Computed values

Al2PtRh [Pmmm] | r2SCAN+SOC | volume: 13.8 Å³/atom
Sc4NSe3 [Cmmm] | r2SCAN+D3(BJ) | volume: 17.7 Å³/atom
B3As2Sb [I-4m2], P = 2.5 GPa | PET-OMat-S (machine-learned potential) | volume: 15.1 Å³/atom
InPbSnI7 [Cm] | LDA | volume: 35.6 Å³/atom
perovskite calcium titanium trioxide [Pnma] | r²SCAN | volume: 11.1 Å³/atom; vs expt.: volume = 11.17 Å³/atom (diffraction)
CaCd4Zn2 [I4/mmm] | r²SCAN | volume: 20.7 Å³/atom
CrCdGaF6 [P312] | GGA-PBEsol | volume: 15.3 Å³/atom
Mg5Pd [P4/mmm] | HSE06 | volume: 20.5 Å³/atom
Sr2SH2 [I4/mmm] | SCAN | volume: 18.9 Å³/atom
AlCuPt2 [I4/mmm] | GAM | volume: 14.2 Å³/atom
WGe2 [I4/mmm] | HSE06 | volume: 14.9 Å³/atom
Al2Si2O7 [C2/m] | r²SCAN | volume: 9.8 Å³/atom
Al2MgTe4 [I422] | PET-OMAD-S (machine-learned potential) | volume: 28.6 Å³/atom
KBeP [P-6m2] | r²SCAN | volume: 20.8 Å³/atom
Al2GaN3 [P3m1], P = 1.5 GPa | mBEEF | volume: 10.6 Å³/atom
GaB3N3As [P3m1] | r²SCAN | volume: 9.2 Å³/atom
zinc-blende ZnO | GGA-PBEsol | volume: 11.8 Å³/atom; vs expt.: ZnO (P63mc): volume = 11.90 Å³/atom (293 K, diffraction)
GaMgTlCl6 [P312] | r2SCAN+SOC | volume: 27.6 Å³/atom
AuCuIn2O4 [P-6m2], at 4 GPa | GGA-PBEsol | volume: 13.7 Å³/atom
AgCu3SnMg [R3m] | PET-OMAD-S (machine-learned potential) | volume: 15.3 Å³/atom
RuPSe [P2_1/c] | PET-OMat-S (machine-learned potential) | volume: 16.6 Å³/atom
GaAlBa4Te8 [Pm] | PET-OMat-S (machine-learned potential) | volume: 38.0 Å³/atom
Al7Sb [P-6m2] | r2SCAN+SOC | volume: 17.7 Å³/atom
Al2Zn2Ba [P4/mmm] | MACE-MPA-0 (machine-learned potential) | volume: 22.7 Å³/atom
Rb5CsOTe2 [Cm] | GGA-PBEsol | volume: 36.8 Å³/atom
YScIn2N4 [R-3m], +1.6% uniaxial strain along [0001] | MACE-MPA-0 (machine-learned potential) | volume: 13.2 Å³/atom
HSbS2 [C2/m], biaxially strained by +2.4% in the (010) plane | LDA | volume: 20.0 Å³/atom
H2CdO2 [Cm] | r2SCAN+D3(BJ)-ATM | volume: 9.9 Å³/atom; vs expt.: volume = 9.85 Å³/atom (diffraction)
Ru2NbTa5 [I4/mmm] | PET-OMAD-S (machine-learned potential) | volume: 16.5 Å³/atom
sodium indate [I-42d] | r²SCAN | volume: 15.4 Å³/atom
AlGa3InP5 [Cm] | GGA-PBEsol | volume: 21.2 Å³/atom
AuPd [R-3m] | EAM (force field) | volume: 15.8 Å³/atom